First-principles data

Ruddlesden–Popper Sr₄Ti₃O₁₀; AM05; calculated band gap: 1.81 eV; vs observed: Sr4Ti3O10 (I4/mmm): band gap = 3.39 eV (film, 49.3 nm, in the basal plane, ellipsometry and reflectivity)
CaSiAs2 [I-42d]; PET-MAD-S 1.6+D3(BJ) (machine-learned potential) (remark: without LO-TO splitting); top optical phonon: 423 cm-1
Sr2Sc [R-3m]; HSE06; calculated band gap: 0.00 eV
CoLi₇ [I4/mmm, no. 139]; MACE-MPA-0 (machine-learned potential); energy of formation: 0.16 eV/atom
V3Pd [Cmmm]; PBEsol; bulk modulus: 208 GPa
Ca₆SnO₈ [Fm3̄m, no. 225]; HSE06; calculated band gap: 4.90 eV
Pb₂MnI₆ [P3̄1m, no. 162]; r2SCAN+rVV10; energy of formation: -1.03 eV/atom
zinc-blende GaAs [F-43m], -1% biaxial strain in the (110) plane; r2SCAN; volume: 22.4 Å³/atom; vs observed: unstrained GaAs (F-43m): volume = 22.59 Å³/atom (diffraction)
Zn [Fm-3m]; HSE06; density of states within about 0.4 eV of the Fermi level: 0.280 states/eV per atom
In₃Ga₂Al₂N₇ [I4̄m2, no. 119]; HSE06; calculated smallest direct gap: 1.857 eV
Ag₃Sb₁₁ [Cm, no. 8]; TM; volume: 31.6 Å³/atom
NbTa₂Mo₃ [Cmm2, no. 35]; r2SCAN; phonon-limited resistivity at 300 K: 11.0 μΩ cm
PbCl₄ [C2/c, no. 15], at 3 GPa; PET-MAD-S 1.6+D3(BJ) (machine-learned potential) (remark: without LO-TO splitting); top optical phonon: 345 cm-1
MgMnNi₄Au₂N₂ [I4/mmm, no. 139]; PBEsol (remark: not the ground state); net moment: 0.35 μB/atom
MgY₃O [Pm3̄m, no. 221]; MACE-MPA-0 (machine-learned potential); bulk modulus: 73 GPa
Cd₂MgSeTe₂ [Cm, no. 8]; PET-MAD-S 1.6 (machine-learned potential); lowest optical phonon at the zone centre (negative if imaginary): 37.53 cm⁻¹; mean lattice thermal conductivity at 300 K: 4.595 W/(m K); mean lattice thermal conductivity at 300 K with a single isotope of each element: 4.687 W/(m K)
SrAgZn₂Sn [Imm2, no. 44]; r2SCAN+rVV10+SOC; volume: 22.2 Å³/atom
ordered CdS₀.₈Se₀.₂ [R3m, no. 160], at 4 GPa; PBEsol (remark: without LO-TO splitting); top optical phonon: 317 cm-1
FeCd₂Ag [P4/mmm, no. 123], (001) biaxial strain, ε = +1%; MACE-MPA-0 (machine-learned potential); lowest optical phonon at the zone centre (negative if imaginary): 67.63 cm⁻¹
Heusler MnCo2Si [Fm-3m], +1% biaxial strain in the (001) plane, other dimensions held; r2SCAN; density of states within about 0.2 eV of the Fermi level: 0.288 states/eV per atom; mean Fermi velocity: 5.528 10⁵ m/s; spin polarisation near the Fermi level: 97.77 %; largest spin moment on one atom: 3.179 μB; energy relative to the unstrained cell: 3.461 meV/atom; mean in-plane stress, positive in tension: 4.988 GPa; vs observed: unstrained MnCo2Si (Heusler, Fm-3m): ordered moment = 3.57 μB (for Mn)
ordered Ru₂Ge₀.₅Si₀.₅ [P4/mmm, no. 123]; r2SCAN+rVV10; energy of formation: 0.07 eV/atom
SnZnSeTe [Pm, no. 6]; r2SCAN; lowest optical phonon at the zone centre (negative if imaginary): 38.19 cm⁻¹
ScZrNi₄Al₂ [P6̄m2, no. 187]; HSE06; density of states within about 0.2 eV of the Fermi level: 0.595 states/eV per atom
TaNb₂VC₄ [P3m1, no. 156], with the lattice vectors of TaNb₂SiC₄; r2SCAN; density of states within about 0.2 eV of the Fermi level: 0.377 states/eV per atom